DFT results

* CdPb2S3 (space group Immm), (100) facet, d_slab = 8.0 Å: TPSS calculated direct band gap 1.904 eV
* AlPo2Tl (space group I4/mcm), (101) facet, d_slab = 10.7 Å: mTASK calculated direct band gap 1.832 eV
* RbI3 (space group Pnma): DFT-HSE06 calculated direct band gap 2.927 eV
* AuH2Li (space group R-3m), (11-20) facet, d_slab = 14.1 Å: HSE12 (remark: doubtful: the k-points may have missed a band edge, or a crossing of bands) calculated direct band gap 1.996 eV
* beta-osmium tetraphosphide: DFT-HSE06 calculated direct band gap 2.251 eV [experimental value: band gap 0.6 eV (h, triclinic, powder, 450 to 500 K, thermal gap, twice the resistivity activation energy, resistivity vs temperature)]
* Al3B2As5 (space group I-4m2): HISS calculated direct band gap 1.604 eV
* Ag5BrF4 (space group I4/m): DFT-r2SCAN calculated direct band gap 0.748 eV
* Ca3N3V (space group Cmcm), (001) facet, d_slab = 12.5 Å: DFT-PBEsol calculated direct band gap 0.260 eV
* HgZn2S3 (space group Cmc21), (010) surface, 10.2 Å film: r²SCAN+D4 calculated direct band gap 1.462 eV
* CKN6O2 (space group P-1): HISS calculated direct band gap 5.044 eV
* Ga3N2P (space group C2), (100) facet, d_slab = 10.1 Å: OFR2 calculated direct band gap 1.214 eV
* Ba4CaTe5 (space group R-3m): HISS calculated direct band gap 3.026 eV
* AlBN2 (space group R3m), (11-20) facet, d_slab = 5.7 Å: GW (G0W0 from r²SCAN) calculated direct band gap 4.989 eV
* NaAlSe2 (space group C2/m): DFT-HSE06 calculated direct band gap 3.623 eV
* S2SeZn3 (space group Cmc21): vdW-DF2 calculated direct band gap 1.520 eV
* CdS3Zn2 (space group P31m), (10-10) facet, d_slab = 5.8 Å: DFT-HSE06 calculated direct band gap 3.337 eV
* vanadia (space group P21/c): sX-LDA calculated direct band gap 3.528 eV [experimental value: V2O5 (Pmmn): smallest direct gap 2.3 eV (powder, diffuse reflectance)]
* ZnGeO3 (space group Pnma), (001) surface, 5.0 Å film: DFT-r2SCAN calculated direct band gap 2.265 eV
* SnO2 (space group Pnma), (001) surface, 5.6 Å film: MVS calculated direct band gap 2.359 eV [experimental value: bulk SnO2 (P42/mnm): band gap 3.6 eV (300 K, optical)]
* Ca2MgS3 (space group Immm), (001) facet, d_slab = 11.6 Å: rMS-RPBEl calculated direct band gap 2.946 eV
* AgNa2O4P (space group I-42m), (100) facet, d_slab = 12.1 Å: HSEsol calculated direct band gap 2.141 eV
* Au2BrI (space group P42cm), sheet, 2 layers: HSE06+D3(BJ) calculated direct band gap 2.375 eV
* AgO2Rb (space group C2/c), (100) facet, d_slab = 9.8 Å: HISS calculated direct band gap 3.017 eV
* Cs2PdS2 (space group Immm), (010) facet, d_slab = 11.0 Å: HSE12s calculated direct band gap 1.851 eV